{"compound": "Sr2CrReO6", "space_group": "Fm-3m", "method": "r2SCAN", "calculated band gap [eV]": 0.00, "observed": "Sr2CrReO6 (Fm-3m): band gap 0.21 eV (film, optical absorption and electrical transport)"}
{"compound": "S₂TeZn₃", "space_group": "Cc, monoclinic", "method": "DD-RSH-CAM with spin-orbit coupling", "calculated band gap [eV]": 2.97}